[rMS-RPBEl] Al5Cu (P4/mmm, no. 123) (remark: doubtful): electronic density of states near the Fermi level (within about 0.2 eV) = 0.332 states/eV per atom
[DFT (PBEsol)] zircon-type scandium vanadate (I4_1/amd, no. 141): volume = 12 A^3/atom [experiment: volume 11.72 Å³/atom (diffraction)]
[PET-OMat-S+D3(BJ) (machine-learned potential)] Ca3Mg2Cu2As4 (P-3m1), on the lattice of Sr3Mg2Cu2As4 (remark: without LO-TO splitting): highest optical phonon frequency at Γ = 281 cm^-1
[mTASK] 15R-SiC (R3m), at 10 GPa: calculated VBM–CBM gap = 2.7 eV [experiment: SiC (15R, R3m) at ambient pressure: band gap 2.99 eV (4.2 K)]
[SG4] IrMoV2 (Fm-3m, no. 225) (remark: without LO-TO splitting): highest optical phonon frequency at Γ = 231 cm^-1
[r²SCAN+D3(BJ)] W4S3Se5 (P3m1, no. 156), under biaxial strain of +2.4% in the (0001) plane: unit-cell edge length a = 3.325 Å, c lattice constant = 25.42 Å, volumetric mass density = 8.367 g/cm^3, average nearest-neighbor distance = 2.486 Å, minimum distance from Se to its nearest neighbors = 2.534 Å, longest Se–X distance (X = first-shell neighbor) = 2.541 Å
[r²SCAN+D3(BJ)] ZnSbSe2S (P-1, no. 2): effective mass of electrons = 0.14 m₀
[DFT (r2SCAN)] ZnCoSr2O2Se2 (P3m1, no. 156), -0.5% uniaxial strain parallel to [11-20] (remark: not the ground state): lowest zone-centre optic mode frequency (negative when imaginary) = 57.75 cm^-1
[WC] Sr3As2 (P-3m1): volume = 32 A^3/atom
[DFT (r2SCAN)] Zn3Au (P6_3/mmc, no. 194), cell parameters taken from PdZn3: electronic density of states near the Fermi level (within about 0.2 eV) = 0.212 states/eV per atom
[B3PW91] YInAl2N4 (I-4), +1.5% biaxial strain in the (001) plane: calculated VBM–CBM gap = 3.3 eV
[DFT-LDA] Sc2LaNC2 (P-3m1, no. 164) (remark: doubtful: it includes the strain energy of another functional's geometry): formation energy from the elements = -0.5 eV atom⁻¹
[DFT (PBEsol)] Ti4AuAsN2 (P-6m2): formation energy from the elements = -1.3 eV atom⁻¹
[SevenNet-l3i5 (machine-learned potential)] MnRh (Pmma) (remark: not the ground state; without LO-TO splitting): highest optical phonon frequency at Γ = 322 cm^-1
[DFT (PBEsol)] CuNi2Zr (I-4m2, no. 119): elastic tensor component C13 = 129.7 GPa, elastic tensor component C33 = 258.7 GPa, elastic tensor component C44 = 83.16 GPa, orientationally averaged unscreened plasma frequency = 4.359 eV, ħω_p,ab = 4.912 eV, Drude plasma energy ħω_p along the c axis = 2.958 eV
[r²SCAN+D3(BJ)] MoZrS4 (Pm, no. 6): lowest zone-centre optic mode frequency (negative when imaginary) = 114.0 cm^-1
[DFT (r2SCAN)] Ga2InBSb3P (Cm, no. 8), under biaxial strain of +1% in the (010) plane: calculated VBM–CBM gap = 0.0 eV
[DFT-LDA] V3ZrN4 (I4/mmm, no. 139): calculated VBM–CBM gap = 0.0 eV
[DFT (PBEsol)] TiAg4Te4 (I-42m, no. 121) (remark: doubtful): ε_s = 12
[DFT (r2SCAN)] Ca4BiS2Br (I4/mmm): formation energy from the elements = -1.9 eV atom⁻¹
[PET-OMAD-S+D3(BJ) (machine-learned potential)] MgCaSe2 (Cmcm, no. 63): formation energy from the elements = -1.6 eV atom⁻¹
[hybrid DFT (HSE06)] IrCsS2 (R3m, no. 160): volume = 22 A^3/atom
[rev-vdW-DF2] C15 Cr2Ta, -2% uniaxial strain parallel to [111]: calculated VBM–CBM gap = 0.0 eV
[DFT-LDA] InGeCrF6 (P3, no. 143), -1.5% uniaxial strain parallel to [11-20]: magnetization M = 0.3 Bohr magnetons per atom
[hybrid DFT (HSE06)] Zn4CdSe5 (R3m, no. 160), under biaxial strain of -0.75% in the (0001) plane: calculated VBM–CBM gap = 1.9 eV [experiment: Cd0.2Zn0.8Se (alloy, zincblende, F-43m): band gap 2.37 eV (film, 300 K, spectroscopic ellipsometry)]
[DFT (PBEsol)] Sc4As3Te (Cmmm, no. 65): formation energy from the elements = -1.4 eV atom⁻¹
[hybrid DFT (HSE06)] AlZnLa (Imm2, no. 44), under biaxial strain of -1% in the (001) plane: electronic density of states near the Fermi level (within about 0.2 eV) = 0.385 states/eV per atom, elastic strain energy = 1.924 meV per atom, average in-plane stress (tensile positive) = -1.261 GPa
[PBEsol+DMFT] FePdOTe (P4/nmm, no. 129), -1% uniaxial strain parallel to [110]: maximum dynamically screened moment of a d shell in the paramagnetic state = 3.083 μB, max. d-shell μ_inst = 3.230 μB
[PET-OMat-S (machine-learned potential)] AlBAs2 (P-4m2, no. 115), -0.8% uniaxial strain parallel to [001]: volume = 19 A^3/atom
[vdW-DF-C09] W2TiO8 (P-3m1, no. 164): effective mass of electrons = 0.83 m₀
[AM05] Au2GeSSe2 (Imm2): electronic density of states near the Fermi level (within about 0.2 eV) = 0.396 states/eV per atom
[DFT (r2SCAN)] NiV (P2_1/m, no. 11), +0.8% uniaxial strain parallel to [010]: longest V–X distance (X = first-shell neighbor) = 2.760 Å, mean transverse normal strain = -0.202 %